Computed values

DFT (LDA) run on trititanium aluminide (Ti3Al) (Fm-3m) finished: c12 = 122.0 GPa, c44 = 52.23 GPa, highest spin magnetic moment among all atomic sites = 0.438 μ_B, Poisson's ratio ν_H in the Hill approximation = 0.424; vs experiment: Ti3Al (P63/mmc): Poisson's ratio = 0.31 (polycrystal, 298 K)
PET-OMAD-S (machine-learned potential) run on SnSi3 (R3m) finished: lowest optical phonon frequency at Γ (imaginary shown as negative) = 63.21 1/cm
revTPSS run on TaNbTiN3 (P-6m2), -1% uniaxial strain along [11-20] finished: electronic density of states near the Fermi level (within about 0.4 eV) = 0.350 states/eV per atom, E_strained − E_unstrained = 1.814 meV atom⁻¹, σ_uniaxial (tensile > 0) = -5.213 GPa
hybrid DFT (HSE06) run on Sr2CaMoO6 (Fm-3m) finished: theoretical band gap E_g = 3.42 eV; vs experiment: Sr2CaMoO6 (P21/c): band gap = 2.7 eV (powder, diffuse reflectance)
HSEsol run on TiReTe4 (P-6m2), at 3 GPa finished: theoretical band gap E_g = 0.00 eV
Tersoff (force field) run on R8 germanium (remark: without LO-TO splitting) finished: highest phonon wavenumber at q = 0 (without LO–TO splitting) = 287 1/cm; vs experiment: Ge (diamond, Fd-3m): highest zone-centre phonon = 300.7 cm⁻¹ (single crystal, 298 K, Raman scattering)
hybrid DFT (HSE06) run on disilicon dinitride oxide (Si2N2O) (Imm2) finished: theoretical band gap E_g = 6.23 eV
DFT (r2SCAN) run on ZrMo3Te8 (Pm) (remark: doubtful: it includes the strain energy of another functional's geometry) finished: formation enthalpy = -0.37 eV per atom
DFT (r2SCAN) run on Rb2ZnCuCl6 (P-3m1) finished: formation enthalpy = -1.52 eV per atom
rev-vdW-DF2 run on ZrWO5 (Pmc2_1), using the TiWO5 cell parameters finished: theoretical band gap E_g = 1.17 eV
PBE+D3(BJ) run on Al4TeSeS2 (P3m1) finished: volume per atom = 24.2 Å^3/atom
PET-OMat-S (machine-learned potential) run on RbZn4As3 (P4/mmm), biaxial ε_∥ = +1.5%, (001) plane finished: E_strained − E_unstrained = 2.539 meV atom⁻¹, average in-plane stress (σ_xx + σ_yy)/2 (tensile > 0) = 1.149 GPa
DFT (r2SCAN) run on SnSiO4 (P2) finished: formation enthalpy = -2.23 eV per atom
EAM (force field) run on Mo2Fe (Fmmm), +1% strain applied along the [001] axis finished: volume per atom = 14.5 Å^3/atom
DFT (PBE) run on ZnAl2PbO6 (P-6m2) finished: formation enthalpy = -1.43 eV per atom
DFT (PBEsol) run on lithium metatitanate (Li2TiO3) (Immm), [001]–[100] shear strain: +3.38% finished: lowest optical phonon frequency at Γ (imaginary shown as negative) = -173.8 1/cm, mean high-frequency relative permittivity = 5.441, n_avg (long-wavelength limit, mean over directions) = 2.333
DFT (PBEsol) run on GeSnO3 (Pm-3m) (remark: without LO-TO splitting) finished: highest phonon wavenumber at q = 0 (without LO–TO splitting) = 758 1/cm
DFT (PBEsol) run on Na3Li3CdBr8 (C2/m) finished: CBM effective mass = 0.37 m₀
DFT (r2SCAN) run on HfTi2N3 (I4/mmm) finished: electronic density of states near the Fermi level (within about 0.2 eV) = 0.362 states/eV per atom
DFT (PBE) run on In3AsSb2 (I-4m2), biaxial ε_∥ = +2.25%, (001) plane finished: E_strained − E_unstrained = 5.861 meV atom⁻¹, average in-plane stress (σ_xx + σ_yy)/2 (tensile > 0) = 1.205 GPa
DFT (LDA) run on MoVC (P3m1) finished: formation enthalpy = -0.36 eV per atom
DFT (PBEsol) run on Fe4Ni (Fmmm) finished: theoretical band gap E_g = 0.00 eV
DFT (PBE) run on CoNi2Cu (P2/m) finished: net magnetization = 0.67 μB per atom
GFN1-xTB (tight binding) run on GeSi3 (P2_1/m), at 4.5 GPa finished: volume per atom = 21.5 Å^3/atom
DFT (PBEsol) run on HfSiC2 (P63mc), -1.6% biaxial strain in the (0001) plane (remark: doubtful) finished: CBM effective mass = 0.28 m₀
SevenNet-l3i5 (machine-learned potential) run on CsCl-type PtMn (remark: not the ground state) finished: volume per atom = 15.3 Å^3/atom; vs experiment: PtMn (P4/mmm): volume = 14.66 Å³/atom (diffraction)
PBE+D3(BJ) run on Nb2SSe3 (P-3m1) finished: volume per atom = 20.6 Å^3/atom
HSE06@PBE run on SiI3 (C2/m) finished: theoretical minimum vertical band gap = 3.675 eV
DFT (PBE) run on hafnium titanate (HfTiO4) (P4/nbm), geometry optimized from the Pban phase finished: theoretical band gap E_g = 3.03 eV; vs experiment: HfTiO4 (orthorhombic, Pbcn): optical gap = 3.42 eV (film, annealed, indirect allowed transition, XPS Hf:Ti 0.38:0.62, optical absorption)
DFT (PBEsol) run on SnGe3Te4 (C2/m), -0.8% strain applied along the [001] axis finished: distance from Ge to its farthest first-shell neighbor = 2.988 Å, mean ε_trans = 0.217 %
SevenNet-l3i5 (machine-learned potential) run on Mg3Cd3Cu2O8 (Pmm2) finished: lowest optical phonon frequency at Γ (imaginary shown as negative) = 57.35 1/cm
PET-OMat-S+D3(BJ) (machine-learned potential) run on In2GaAlSb4 (P-4m2) (remark: without LO-TO splitting) finished: highest phonon wavenumber at q = 0 (without LO–TO splitting) = 312 1/cm